r2SCAN meta-GGA run on GST124 in #160, 2D form, layer count 2 (remark: doubtful) finished: electron affinity (EA) = 4.1 eV
HSE06 hybrid DFT run on cadmium stannate, (010) slab, approximately 10 Å thick, with Ge on the outermost Cd sites finished: ionization potential = 6.7 eV
BLYP run on AgCsF3 in #140, substitutional potassium on the cesium site (K_Cs), 1 out of 6 (remark: doubtful: it includes the strain energy of another functional's geometry) finished: substitutional energy = 0.2 eV
DFT (PBEsol) run on RhGe in Pnma, (100) surface, 11.3 Å film finished: surface formation energy = 2.3 J m⁻²
DFT (PBEsol) run on antifluorite Li2Te in Fm-3m, (111) surface, 3.7 Å film finished: mean nearest-neighbor separation = 2.737 Å, film thickness t from the outermost nuclear positions = 1.502 Å, minimum nearest-neighbour distance = 2.737 Å
DFT-LDA run on BiSbSeTe2 in R3m, sheet, 1 layer finished: computed band gap = 0.8 eV
DFT (PBEsol) run on S8Si3Sn in #5 (remark: doubtful: it includes the strain energy of another functional's geometry) finished: formation energy referenced to the I-42d phases of SnS2 and SiS2 = -5.326 meV atom⁻¹
DFT (PBE) run on Nb5P6Ta(010) slab in #44, 15.1 Å thick layer finished: surface formation energy = 2.7 J m⁻²
DFT (PBE) run on GeS4Sn3, 2D form (remark: doubtful) finished: ionization potential = 4.8 eV
r2SCAN meta-GGA run on HfO8Ru2Ta in #12 finished: density of states within about 0.4 eV of the Fermi energy = 0.344 states/eV per atom, spin polarization near E_F = -88.42 %, highest spin magnetic moment among all atomic sites = 1.165 μB
PET-OMat-S (machine-learned potential) run on cubic perovskite strontium metasilicate, substitutional antimony on the silicon site (Sb_Si), 1 out of 8 finished: substitutional energy = 4.9 eV
DFT (PBEsol) run on CoMoTi(010) slab in #46, 5.8 Å thick layer finished: mean nearest-neighbor separation = 2.400 Å, film thickness t from the outermost nuclear positions = 4.450 Å, minimum nearest-neighbour distance = 2.315 Å
DFT (PBEsol) run on Al3GaPSb3(010) slab in #8, 4.2 Å thick layer finished: ionization potential = 5.2 eV
MACE-MPA-0 (machine-learned potential) run on Ge2Si2Sn in #8 finished: volume = 24 A^3/atom
DFT (PBE) run on Zn2STe in P3m1, (11-20) surface, 8.1 Å film finished: electron affinity (EA) = 3.4 eV
DFT (PBE) run on MgSiO3 in C2/m finished: hole effective mass m_h* harmonically averaged over directions = 2.709 m_0
rSCAN run on AlB2N3 in Cm, neutral N vacancy (next to 1 B), 30-atom cell, from the pure elements (remark: doubtful: it includes the strain energy of another functional's geometry) finished: defect formation energy = 5.0 eV
PBE+D3(BJ) run on AgAsK2 in #63, substitutional tin on the arsenic site (Sn_As), x_Sn = 25% finished: total spin moment m_s of the cell = 1 μB, highest spin magnetic moment among all atomic sites = 0.480 μB
rigid-ion Morse (force field) run on GeO8SiSn2 in #47 finished: volume = 10 A^3/atom
rev-vdW-DF2 run on PtTe in #166, 2D form, layer count 2 finished: mean nearest-neighbor separation = 2.623 Å, z_max − z_min of the atomic positions = 10.69 Å, average spacing between neighboring layers = 6.699 Å
r2SCAN+D3(BJ)-ATM run on SnSiO4 in P-421m, (100) surface, 8.9 Å film finished: ionization potential = 8.0 eV
PET-MAD-S 1.6+D3(BJ) (machine-learned potential) run on MoSSe in #164, 2D form, 1L finished: E_f = -0.8 eV atom⁻¹
MACE-MPA-0+D3(BJ) (machine-learned potential) run on Ba3Nb2O9Sr in #164 finished: volume = 16 A^3/atom [lab value: Ba3Nb2O9Sr (P63/mmc): volume = 16.33 Å³/atom (diffraction)]
DFT (PBE) run on Mg2S3Sn(010) slab in #71, 8.2 Å thick layer finished: ionization potential = 4.6 eV
DFT (PBEsol) run on SiGe in Cm, Bi substituting for Ge (site 3 of 6), 1 in 18 finished: a-axis length = 9.591 Å, b = 3.950 Å, c-axis lattice parameter = 15.32 Å, mean distance between the dopant and its 4 nearest neighbours = 2.697 Å, change in average atomic volume = 2.051 %
DFT (PBEsol) run on MgZnO2 in P4/mmm, (110) surface, 8.5 Å film finished: mean nearest-neighbor separation = 2.110 Å, film thickness t from the outermost nuclear positions = 6.486 Å, minimum nearest-neighbour distance = 2.094 Å
r2SCANh run on Al3GaO6 in #8, substitutional zinc on the aluminum site (Zn_Al) (site 1 of 3), 1 out of 9 finished: computed maximum gap around the Fermi energy = 4.902 eV, computed HOMO-LUMO gap = 0.000 eV, total spin moment m_s of the cell = 1 μB, highest spin magnetic moment among all atomic sites = 0.187 μB [lab value: Al3GaO6 (alloy, R-3c): band gap = 7.88 eV (film, XPS energy-loss onset)]
HSE06@PBE run on BNbO4 in I41/amd finished: computed minimum direct band gap = 4.755 eV
r2SCAN meta-GGA run on Al3GaSe4 in #121 finished: E_f = -0.4 eV atom⁻¹
r2SCAN meta-GGA run on CN3Zr4 in #221 (remark: doubtful: it includes the strain energy of another functional's geometry) finished: E_f = -1.8 eV atom⁻¹
PBE+D3(BJ) run on HfPtS2Se2 in #6 finished: E_f = -0.9 eV atom⁻¹
DFT (PBEsol) run on PdSe2 in Pa-3, (001) surface, 9.4 Å film finished: mean nearest-neighbor separation = 2.451 Å, film thickness t from the outermost nuclear positions = 7.706 Å, minimum nearest-neighbour distance = 2.387 Å